Computed values

With vdW-DF2, we obtain for Ga3AlP2As2 (Fmm2) a volume per atom of 23.8 A^3/atom.
Calculations on cubic antiperovskite Ca3SnO with rMS-RPBEl yield a volume per atom of 23.6 A^3/atom. As measured, it has a volume of 22.59 Å³/atom (diffraction).
Calculations on LuPtP (P-6m2) with PET-MAD-S 1.6 (machine-learned potential) yield a volume per atom of 17.9 A^3/atom.
With Stillinger-Weber (force field), we obtain for ordered Cd0.6Zn0.4S (C2) a volume per atom of 22.7 A^3/atom.
With rev-vdW-DF2, we obtain for ZrNbS3Te (Cm) a volume per atom of 22.6 A^3/atom.
Calculations on SnSTe (Pmc21) with rev-vdW-DF2 yield a volume per atom of 27.6 A^3/atom.
With rVV10, we obtain for HfScMn4Al8 (P4/mmm) a volume per atom of 15.1 A^3/atom.
With HSE06 hybrid DFT, we obtain for BaLu2NiO5 (Immm) a volume per atom of 13.3 A^3/atom. Experiment gives BaLu2NiO5 (Pnma) a volume of 13.13 Å³/atom (diffraction).
With GGA-PBEsol, we obtain for In2Al6As6BiSb (Cm) a volume per atom of 26.0 A^3/atom.
With MACE-MPA-0 (machine-learned potential), we obtain for ordered Ga1.5Al0.5NP (P1) a volume per atom of 15.7 A^3/atom.
Calculations on NbMoC2 (P-62m) with HSE06 hybrid DFT yield a volume per atom of 10.7 A^3/atom.
Calculations on WRh2 (P2_1/m) with SevenNet-0 (machine-learned potential) yield a volume per atom of 14.7 A^3/atom.